First-principles data

1. monoclinic CdSnO3 in #11, -2.25% uniaxial strain parallel to [010]: r2SCAN (remark: without LO-TO splitting) top optical phonon 684 cm⁻¹
2. tetragonal LiCd2GaO4 in #121: MACE-MPA-0 (machine-learned potential) (remark: without LO-TO splitting) top optical phonon 585 cm⁻¹
3. orthorhombic SnPbGe4 in #44, under +6.75% shear between [010] and [100]: PET-OMAD-S (machine-learned potential) (remark: without LO-TO splitting) top optical phonon 260 cm⁻¹
4. rhombohedral CrO2 in #160: LDA (remark: without LO-TO splitting) top optical phonon 823 cm⁻¹ [measured: CrO2 (P42/mnm): highest zone-centre phonon 682 cm⁻¹ (polarized Raman spectroscopy)]
5. rhombohedral AgNO3 in #167: PBEsol+U (remark: without LO-TO splitting) top optical phonon 1289 cm⁻¹
6. tetragonal Ba2SrIn in #99: HSE06 (remark: without LO-TO splitting) top optical phonon 92 cm⁻¹
7. rhombohedral In2Sb2S3Se3 in #160, at the lattice parameters of Bi2Sb2S3Se3: PET-OMAD-S+D3(BJ) (machine-learned potential) (remark: without LO-TO splitting) top optical phonon 269 cm⁻¹
8. TiMo7 in P4/mmm, -2% biaxial strain in the (001) plane: PBEsol (remark: without LO-TO splitting) top optical phonon 315 cm⁻¹
9. monoclinic TiMnAu4 in #12: r2SCAN (remark: without LO-TO splitting) top optical phonon 230 cm⁻¹
10. tetragonal SnGeS4 in #82, +4.5% (100) biaxial strain: r2SCAN (remark: without LO-TO splitting) top optical phonon 383 cm⁻¹
11. L10 NiFe in #123, under +1.2% shear between [001] and [100]: MACE-MPA-0 (machine-learned potential) (remark: without LO-TO splitting) top optical phonon 251 cm⁻¹
12. rhombohedral KAcSeTe in #160: r2SCAN (remark: without LO-TO splitting) top optical phonon 138 cm⁻¹
13. YNi2GeAs in I4mm: r2SCAN (remark: without LO-TO splitting) top optical phonon 265 cm⁻¹
14. monoclinic CaCdVO4 in #8: r2SCAN (remark: without LO-TO splitting) top optical phonon 705 cm⁻¹
15. chalcopyrite CuAlSe2, +0.75% uniaxial strain parallel to [110]: PET-OMat-S (machine-learned potential) (remark: without LO-TO splitting) top optical phonon 348 cm⁻¹
16. cubic MgTaF6 in #225: PBEsol (remark: without LO-TO splitting) top optical phonon 673 cm⁻¹